At the r2SCAN+rVV10 level, monoclinic Ge8VAs7Te20 in Cm, #8 (remark: the magnetic order is undecided) shows a largest site-resolved magnetic moment of 2.28 μB, a saturation magnetization of 0.02 T, an absolute value of the spin polarization at E_F of 74 % and an energy change from FM to the most stable non-FM ordering of 5 meV per magnetic atom.

At the r2SCAN+rVV10 level, monoclinic TeSe4 in Cc, #9 shows a volume per atom of 32.3 Å³ per atom.

According to r2SCAN, the triclinic ZrBe8Sn7As12P4(-121) surface in P1, #1 has a surface formation energy of 0.90 J/m^2.

At the r2SCAN+rVV10 level, CuPt2Se4 in Fd-3m shows a net spin moment of 0.00 Bohr magnetons per atom.

According to r2SCAN+rVV10, ε-silver vanadium oxide in C2/m, #12 has a theoretical density of 4.98 g/cm^3, a formation energy ΔE_cp relative to the most competing phases of -1 meV per atom and a cohesive energy of the solid of 5.53 eV atom⁻¹.

According to r2SCAN, the orthorhombic Ta2Ni5(130) surface in Ibam, #72 (spin polarization neglected) (remark: perhaps lowered by a distortion) has a surface formation energy of 2.36 J/m^2.

At the r2SCAN (on a learned potential's structures, which DFT didn't relax again where its forces were small, with any size correction from that potential's own relaxations) level, tetragonal barium calcium tungstate in I4/m, #87 (remark: here with no correction for the supercell's size) shows an E_m (Cu_i, lowest-barrier path) of 1.093 eV.

At the r2SCAN level, the (01-15) surface of Ca2Zn7 in R-3m shows a surface formation energy of 1.00 J/m^2.

At the r2SCAN+rVV10 level, Cu2ZnSnTe3Se in Cm shows an enthalpy of formation of -0.29 eV atom⁻¹.

At the r2SCAN level, tetragonal WMnPt6 in P4/mmm, #123 shows a B_0 of 252 GPa.

At the r2SCAN+rVV10 level, AlGeO3 in P-31m shows a G-modulus of 77 GPa and an E of 196 GPa.

According to HSE06, as a correction to r2SCAN+rVV10, the orthorhombic K2GeAs2(010) surface in Ibam, #72 has an ionization energy (HSE06) of 3.25 eV and a hybrid-functional (HSE06) electron affinity at the most stable facet of 1.65 eV.

At the RPBE level, hexagonal BaAu5 in P6/mmm, #191 (compare: mixture) shows a RPBE equilibrium volume of 23.66 Å³ per atom and a RPBE formation energy of -0.463 eV atom⁻¹. Measurements on it find a volume of 21.23 Å³/atom (diffraction).

According to r2SCAN+rVV10, CaCdBi2 in P4/nmm has a volume per atom of 28.8 Å³ per atom.

According to r2SCAN+rVV10, the (10-11) surface of Ba2Mg15Al2 in R-3m (another cut) has a surface formation energy of 0.78 J/m^2.

According to HSE06, orthorhombic AgZnGaTe3 in C222, #21 has a calculated VBM–CBM gap of 1.01 eV.

At the r2SCAN level, orthorhombic SrAgHg in Pnma, #62 shows an enthalpy of formation of -0.43 eV atom⁻¹.

According to r2SCAN+rVV10, Ba2SiS4 in Pnma has a G-modulus of 19 GPa and an E of 49 GPa.

At the HSE06 level, triclinic Ba8PbGe7O24 in P1, #1 shows an enthalpy of formation of -2.26 eV atom⁻¹.

According to r2SCAN, rhombohedral RhBO3 in R-3c, #167 has a net spin moment of 0.00 Bohr magnetons per atom.

At the r2SCAN level, monoclinic Ca3Al2P4 in C2/c, #15 shows a volume per atom of 22.2 Å³ per atom.

At the r2SCAN level, orthorhombic Ti6AlC4 in Pmma, #51 shows a B_0 of 178 GPa.

According to r2SCAN, tetragonal AgHg2GaS4 in I-42m, #121 has a lowest formation energy of an A_B + B_A antisite defect pair of 0.21 eV.

At the r2SCAN+rVV10 level, monoclinic BiScTe3 in P21/m, #11 shows a G-modulus of 17 GPa and an E of 43 GPa.

At the r2SCAN level, CdZn4S5 in I-4 shows a B_0 of 74 GPa.

According to DD-r2SCANH with spin-orbit coupling, orthorhombic TlNbB2O6 in Pna21, #33 has a calculated VBM–CBM gap of 5.83 eV.

According to r2SCAN, rhombohedral Sc2MnNi3 in R-3m, #166 (remark: 54% if the elements aren't told apart) has a largest {hkl} Wulff area fraction of 22 %.

According to an estimate of Ce³⁺'s light (r2SCAN+U ΔSCF and a learned potential's force constants), LaCuOS in P4/nmm has a Ce(III) luminescence Stokes shift (est.) of 0.32 eV and an estimated FWHM of each of the two Ce³⁺ emission bands at 300 K of 233 meV.

At the a search for surface states (r2SCAN, from the crystal's gap and with no slab) level, tetragonal AgZn2InPo4 in I-42m, #121 (remark: with no slab calculated) shows a calculated surface electronic gap from a semilocal exchange-correlation functional of 0.00 eV.

According to r2SCAN, the sulfur interstitial (S(i)) in orthorhombic Ti3MoC3 in Cmcm, #63 (remark: with one C atom pushed out of its site) has a ΔV_rel(S_i) of 14.6 Å³.

At the HSE06, as a correction to r2SCAN level, the cubic La3YO6(111) surface in Ia-3, #206 shows an ionization energy of the lowest-energy surface (HSE06) of 5.95 eV and an EA (HSE06) of 1.40 eV.

At the HSE06 level, NaBa17Cr12S36 in C2 shows an enthalpy of formation of -1.67 eV atom⁻¹.